1. orthorhombic ordered CsPbCl1.5I1.5 [Pmm2]: PBE computed band gap 1.9 eV
2. monoclinic AsGa2InN2 [Cm]: PBEsol computed band gap 0.0 eV
3. rhombohedral InO6V3 [R3], lattice fixed to that of V3GaO6: PBE computed band gap 0.0 eV
4. diamond-cubic Ge [Fd-3m]: SCAN computed band gap 0.1 eV
5. Li2TaNbO6 [R-3], -1% biaxial strain in the (10-10) plane: HSE06@PBE computed band gap 4.8 eV
6. hexagonal H3NO6Sr2 [P-62m]: LDA computed band gap 2.8 eV
7. monoclinic HfPtSe4 [P2/m]: HSEsol computed band gap 0.6 eV
8. tetragonal AsTa [I4_1md], biaxially strained by -2.25% in the (001) plane: r2SCAN computed band gap 0.0 eV
9. YOBr, sheet, on the lattice of SbOBr: rev-vdW-DF2 computed band gap 4.6 eV
10. PbWS2Se2 [P2/m], -0.8% uniaxial strain along [001]: LDA computed band gap 0.0 eV
11. KLiNb2O6 [R3], -1% biaxial strain in the (0001) plane: HSE06@PBE computed band gap 6.0 eV
12. trigonal F3In [P-3m1], at a pressure of 12 GPa: PBEsol computed band gap 3.7 eV; vs expt.: F3In (R-3c) at ambient pressure: band gap 8.2 eV
13. orthorhombic NbO6SbSr2 [Pmm2]: rev-vdW-DF2 computed band gap 0.0 eV
14. LiNbO3-type FeO3Ti: vdW-DF-C09 computed band gap 0.0 eV
15. monoclinic GeLi2O4Zn [C2/m]: PBEsol+D3(BJ) computed band gap 2.7 eV
16. tetragonal Te2TlY [I4/mcm], lattice fixed to that of ScTlTe2: PBE0 computed band gap 1.9 eV
17. rhombohedral ordered Mg0.5Cd0.5Sn0.5Ge0.5O3 [R3], -2% [1-100] uniaxial strain: PBEsol computed band gap 1.6 eV
18. orthorhombic B3NP2 [Imm2], biaxially strained by +3% in the (100) plane: HSE06@PBE computed band gap 1.4 eV
19. cubic ordered Cs0.5Rb0.5Au [Fm-3m]: HSEsol computed band gap 0.9 eV
20. Pt3PdSi4 [Pm], -1.5% uniaxial strain along [100]: RPBE+SOC computed band gap 0.0 eV
21. SnPb3O4 [I4mm], +2.4% biaxial strain in the (001) plane, other dimensions held: HSE06 computed band gap 1.8 eV
22. In3GaAs4 [R3m], on the lattice of In3GaP4: HSE06+D3(BJ)-ATM computed band gap 0.9 eV; vs expt.: unstrained In0.75Ga0.25As (alloy, F-43m): band gap 0.57 eV (12 K, band-to-band photoluminescence peak)
23. monoclinic PtSe4W [P2/m], at a pressure of 2 GPa: optB88-vdW computed band gap 0.0 eV
24. PbTiO3 [Amm2]: GW (G0W0 from PBE) computed band gap 3.6 eV